Compound; Symmetry; Case; lab value; Functional; Remark; Result
rhombohedral Ga2LuN5Sc2; R-3m; -; -; GGA-PBEsol; -; "wavenumber of the lowest-lying optical phonon at the Brillouin zone centre (negative if imaginary) 66.39 cm-1; average high-frequency dielectric constant 9.478; κL perpendicular to c at 300 K 6.357 W/(m·K); mean long-wavelength refractive index 3.079"
rhombohedral F6OsRb; R-3m; -; -; SevenNet-l3i5 (machine-learned potential); -; formation enthalpy -2.20 eV/atom
HfScCu; P4/mmm; -; -; BEEF-vdW; -; formation enthalpy -0.10 eV/atom
monoclinic lanthanum niobate; -; uniaxial [001] strain of +0.8%; unstrained LaNbO4 (C2/c): volume = 13.95 Å³/atom (diffraction); SevenNet-0 (machine-learned potential); -; cell volume per atom 14.5 Å³/atom
monoclinic Ga4In2PSb5; Cm; -; -; PET-OMAD-S (machine-learned potential); -; cell volume per atom 28.8 Å³/atom
tetragonal BaLaN; P4/nmm; -; -; SevenNet-l3i5 (machine-learned potential); doubtful: it relaxed to a cell whose proportions differ from the given one's by over 8%; formation enthalpy -0.78 eV/atom
tetragonal Al2GeS; I-42d; -1.5% (110) biaxial strain, out-of-plane dimension fixed; -; AM05; -; theoretical bandgap 1.05 eV
cubic Al3InNi2; Pn-3m; -; -; GGA-PBEsol; -; cell volume per atom 16.0 Å³/atom
cubic AsBaLuO6Sr; F-43m; -; -; MS-B86bl; -; formation enthalpy -2.49 eV/atom
tetragonal Ge2Hg2Sr; I4/mmm; using the SrHg2In2 cell parameters; -; HSE06 hybrid DFT; -; DOS within ~0.2 eV of EF 0.255 states/eV per atom
rhombohedral AsLa2Te; R3m; -; -; GGA-PBEsol; -; bulk modulus K 64 GPa
orthorhombic MoN3Y; Ama2; -; -; r2SCAN meta-GGA; -; cell volume per atom 14.6 Å³/atom